SnGe6C (P3m1), +2.25% [0001] uniaxial strain by MACE-MPA-0 (machine-learned potential) => average volume per atom 22 Å^3/atom
Sn2Pd3S2 (R-3m) by HSE06 hybrid DFT => average volume per atom 19 Å^3/atom
SnCdSeO6 (P312) by MACE-MPA-0 (machine-learned potential) => average volume per atom 13 Å^3/atom
magnesium polonide (F-43m) by DFT-LDA => average volume per atom 35 Å^3/atom
Ag5Ir2 (C2/m) by r2SCAN meta-GGA => average volume per atom 17 Å^3/atom
HfRuCoSi (F-43m) by r2SCAN meta-GGA => average volume per atom 14 Å^3/atom
LuScIn2N4 (Cmmm) by MACE-MPA-0 (machine-learned potential) => average volume per atom 13 Å^3/atom
BeHgZnS3 (Imm2), -0.75% biaxial strain in the (100) plane by DFT (PBEsol) => average volume per atom 19 Å^3/atom
AlGaO3 (R3m), at a pressure of 1.5 GPa by r2SCAN+D3(BJ) => average volume per atom 10 Å^3/atom
InAgMgSe3 (Cm) by MACE-MPA-0 (machine-learned potential) => average volume per atom 28 Å^3/atom
AlGa3N3P (R3m), +2% biaxial strain parallel to (0001) by DFT (PBEsol) => average volume per atom 14 Å^3/atom
Pb3ZnS2Se2 (Pmm2) by vdW-DF2 => average volume per atom 30 Å^3/atom
ordered In0.6Ga0.4As (R3m), +3% biaxial strain parallel to (0001) by DFT-LDA => average volume per atom 27 Å^3/atom
Al2InLi3Te6 (I-4) by r2SCAN meta-GGA => average volume per atom 31 Å^3/atom
Sn2Au (Pnnm), +3% biaxial strain parallel to (010) by PET-OMat-S (machine-learned potential) (remark: doubtful: it relaxed to a cell whose proportions differ from the given one's by over 8%) => average volume per atom 27 Å^3/atom; vs measured: unstrained Sn2Au (Pbca): volume = 23.72 Å³/atom (diffraction)
Sm2SbO2 (I4/mmm) by MS1 => average volume per atom 21 Å^3/atom
Ga2Fe (Fddd) by SOGGA => average volume per atom 13 Å^3/atom
B19 RhMo (Pmma), -1.2% [010] uniaxial strain by HISS => average volume per atom 14 Å^3/atom
Ti6Sn2O (Fm-3m) by DFT (PBEsol) => average volume per atom 16 Å^3/atom
lanthanum oxybromide (P4/nmm), at a pressure of 0.5 GPa by optB88-vdW => average volume per atom 22 Å^3/atom; vs measured: LaOBr (P4/nmm) at ambient pressure: volume = 21.31 Å³/atom (diffraction)
PbNa2I4 (Cmmm) by r2SCAN meta-GGA => average volume per atom 39 Å^3/atom
Ba2Sb2O5 (P21/c) by DFT-LDA => average volume per atom 17 Å^3/atom
ZnSnSeTe (Pm) by HISS => average volume per atom 31 Å^3/atom
Ca4ClF7 (Pm) by DFT (PBEsol) => average volume per atom 15 Å^3/atom